Calculated properties

## Ag$_{2}$PdNiO$_{4}$ (P2/m, no. 10)
Hartree-Fock results
volume: 13 Å³ per atom

## ordered K$_{0.5}$Li$_{2.5}$Bi (P3m1, no. 156)
PBEsol+D3(BJ) results
volume: 23 Å³ per atom

## GaCu$_{2}$BSe$_{4}$ (I$\bar{4}$, no. 82)
WC results
volume: 19 Å³ per atom

## Cd$_{2}$SiGeP$_{2}$Bi$_{2}$ (C2, no. 5)
LDA results
volume: 26 Å³ per atom

## 1T-PtSe$_{2}$
HSE06+D3(BJ) results
remark: doubtful: it relaxed to a cell whose proportions differ from the given one's by over 8%
volume: 19 Å³ per atom
expt.: volume 20.18 Å³/atom (diffraction)

## ordered Ta$_{0.5}$Nb$_{0.5}$ (P2$_{1}$/m, no. 11)
HSE06 results
volume: 18 Å³ per atom

## YMg$_{2}$N (R$\bar{3}$m, no. 166)
PBEsol results
volume: 19 Å³ per atom

## Al3ZnIn2 (P4/mmm)
PBEsol results
volume: 19 Å³ per atom